| compound | space group | system | experiment | functional | K<sub>0</sub> [GPa] |
|---|---|---|---|---|---|
| NiAl5 | R-3c | - | - | MACE-MPA-0 (machine-learned potential) | 96 |
| Li<sub>2</sub>BiNbO<sub>6</sub> | R-3 | - | - | PBEsol | 127 |
| Sn<sub>2</sub>Hg<sub>3</sub>Se<sub>4</sub>Te | I4mm | - | - | PET-MAD-S 1.6 (machine-learned potential) | 34 |
| Na<sub>2</sub>Zn<sub>3</sub>Te<sub>4</sub> | P-43m | - | - | PET-OMAD-S (machine-learned potential) | 32 |
| Hg<sub>2</sub>SeTe | R3m | - | - | LDA | 51 |
| GeSiS<sub>4</sub> | P-4m2 | - | - | r2SCAN+rVV10 | 36 |
| ZrWMo<sub>2</sub>N<sub>4</sub> | P-3m1 | - | - | PET-OMat-S (machine-learned potential) | 305 |
| ScInGaN<sub>3</sub> | Cm | - | - | PET-OMAD-S (machine-learned potential) | 147 |
| PbCNi<sub>3</sub> | Pm-3m | in the MgCNi<sub>3</sub> lattice | - | PBE | 261 |
| Te | Pm-3m | - | Te (hexagonal, P3121): bulk modulus = 23.02 GPa | PET-MAD-S 1.6 (machine-learned potential) | 48 |
| alpha-GeSe | Pnma | - | bulk modulus = 37.9 GPa | rev-vdW-DF2 | 29 |
| Si<sub>3</sub>P<sub>4</sub> | P6<sub>3</sub>/m | - | - | PET-OMat-S (machine-learned potential) | 76 |
| ZnSc2O4 | Fd-3m | - | - | r2SCAN | 165 |
| Hf2TiSnO8 | P2 | - | - | SevenNet-0 (machine-learned potential) | 181 |
| MnPd<sub>6</sub>Ni<sub>5</sub> | P4/mmm | - | - | PET-OMat-S (machine-learned potential) | 167 |
| VTaGe<sub>4</sub> | Pmc2<sub>1</sub> | - | - | PET-OMat-S (machine-learned potential) | 137 |
| Sc<sub>2</sub>InGaO<sub>6</sub> | R3 | - | - | SevenNet-l3i5 (machine-learned potential) | 168 |
| K<sub>2</sub>CdZnBi<sub>2</sub> | P-6m2 | - | - | WC | 22 |
| LaMnAl<sub>2</sub> | P4/mmm | - | - | MACE-MPA-0 (machine-learned potential) | 66 |
| Na<sub>4</sub>LiBr<sub>5</sub> | I4/mmm | - | - | r2SCAN | 23 |
| Mn<sub>2</sub>Co<sub>3</sub>Ni<sub>3</sub> | P-4m2 | - | - | MACE-MPA-0 (machine-learned potential) | 178 |
| Ga<sub>2</sub>AlAs<sub>3</sub> | P3m1 | - | - | GFN1-xTB (tight binding) | 57 |
| TaTiSi<sub>2</sub> | Pmmm | - | - | PET-OMat-S (machine-learned potential) | 155 |
| L10 NiPt | P4/mmm | - | - | r2SCAN | 234 |
| Si | - | - | bulk modulus = 98.8 GPa (300 K) | PBEsol | 94 |
| CaScFe<sub>4</sub> | F-43m | - | - | MACE-MPA-0 (machine-learned potential) | 91 |
| Cs<sub>2</sub>LiBiBr<sub>6</sub> | P4/mmm | - | - | PET-OMat-S (machine-learned potential) | 14 |
| CuInW<sub>2</sub>O<sub>8</sub> | P2 | - | - | PET-OMAD-S+D3(BJ) (machine-learned potential) | 149 |
| rock-salt CdS | - | - | CdS (P63mc): bulk modulus = 62 GPa | PBE+D3(BJ) | 82 |
| Ti2GeSiO8 | C2/m | - | - | SevenNet-0 (machine-learned potential) | 211 |
| hcp Au | - | - | Au (Fm-3m): bulk modulus = 173 GPa | PBE | 136 |
| rock-salt PbTe | Fm-3m | - | bulk modulus = 41 GPa (cubic, 293 K, polycrystal average from single-crystal data) | GFN1-xTB (tight binding) | 96 |